[DFT-PBEsol] ZrN (P63/mmc): volume = 12.3 Å³ per atom; vs observed: ZrN (Fm-3m): volume 11.99 Å³/atom (diffraction)
[PBE+D3(BJ)] B4N3P (Pmm2): volume = 10.5 Å³ per atom
[PET-MAD-S 1.6 (machine-learned potential)] Sr2Zr2O5Te (I422), at 2 GPa: volume = 16.6 Å³ per atom
[DFT-PBE] MgZnO2 (R-3m), +1.2% uniaxial strain along [0001]: volume = 10.0 Å³ per atom
[SevenNet-l3i5 (machine-learned potential)] GeHfO4 (P21/m), +1.5% uniaxial strain along [100]: volume = 18.1 Å³ per atom; vs observed: unstrained GeHfO4 (I41/a): volume 10.34 Å³/atom (diffraction)
[GFN1-xTB (tight binding)] Ga5AlAs6 (Cm): volume = 23.6 Å³ per atom
[r²SCAN+D3(BJ)] Janus SnSSe, -0.5% biaxial strain in the (0001) plane: volume = 24.4 Å³ per atom
[PET-OMAD-S (machine-learned potential)] sodium monoxide (Pnma), +3% uniaxial strain along [100]: volume = 13.5 Å³ per atom; vs observed: unstrained Na2O (Fm-3m): volume 14.25 Å³/atom (diffraction)
[DFT-PBE] Au2Ni3Sn2 (C2/m), -1.5% uniaxial strain along [001]: volume = 17.4 Å³ per atom
[MACE-MPA-0 (machine-learned potential)] Fe3AlH (Pm-3m), -1.6% uniaxial strain along [110]: volume = 9.7 Å³ per atom
[DFT-PBE] SnSi3 (P3m1): volume = 23.9 Å³ per atom
[MACE-MPA-0 (machine-learned potential)] orthorhombic platinum monosilicide (Pnma), -1% uniaxial strain along [010]: volume = 15.1 Å³ per atom; vs observed: unstrained PtSi (Pnma): volume 14.79 Å³/atom (diffraction)
[revPBE] cubic strontium titanium trioxide (Pm-3m): volume = 12.4 Å³ per atom; vs observed: volume 11.85 Å³/atom (diffraction)
[rigid-ion Morse (force field)] zinc-blende ZnO: volume = 11.7 Å³ per atom; vs observed: ZnO (P63mc): volume 11.80 Å³/atom (diffraction)
[PW91] Sr2ZrTiO6 (P4/mbm): volume = 13.2 Å³ per atom
[PBE+D3(BJ)] MgZn7O8 (Cm), +2% uniaxial strain along [100]: volume = 12.1 Å³ per atom